Calculated properties

When In2S5Zn2 [P63mc] is calculated with DD-r²SCANH with spin-orbit coupling, the calculated band gap is 1.06 eV. Measurements on In2S5Zn2 (P63mc) find a band gap of 2.61 eV (powder, diffuse reflectance).
When HgMgO2 [R-3m] is calculated with HSE06, the calculated band gap is 3.21 eV.
When P2Sr3 [I-42d] is calculated with r²SCAN+rVV10, the calculated band gap is 0.30 eV.
When Ba3Mg2O14Si4Sr [Cm] is calculated with HSE06, the calculated band gap is 6.28 eV.
We ran r²SCAN+rVV10 on B19 CdMg and found that its calculated band gap is 0.00 eV.
We ran PBE0 on Dy2MgO6Ti [P21/c] (remark: 4f levels left out) and found that its calculated band gap is 5.82 eV.
When CaNb2O6 [Pbcn] is calculated with HSE06, the calculated band gap is 5.47 eV.
We ran HSE06 on B2Na2O10TeY2 [P21/c] and found that its calculated band gap is 5.06 eV.
We ran HSE06 on AgIn3Sb2Te2 [P-4m2] and found that its calculated band gap is 0.39 eV.
When Cu5GaPd2 [Pbam] is calculated with r2SCAN, the calculated band gap is 0.00 eV.
We ran DD-RSH-CAM with spin-orbit coupling on SrV2O6 [Pnma] and found that its calculated band gap is 5.74 eV.
We ran an optimally tuned hybrid with spin-orbit coupling on InLaS3 [Pnma] and found that its calculated band gap is 1.97 eV.
When AgLa3O6 [P2/m] is calculated with r²SCANh, the calculated band gap is 2.25 eV.
When Cd3Se4Zn [P-43m] is calculated with HSE06, the calculated band gap is 1.66 eV.
When CaV2O6 [C2/m] is calculated with HSE06, the calculated band gap is 4.59 eV.
We ran HSE06 on Pb3TiO5 [P21] and found that its calculated band gap is 3.51 eV.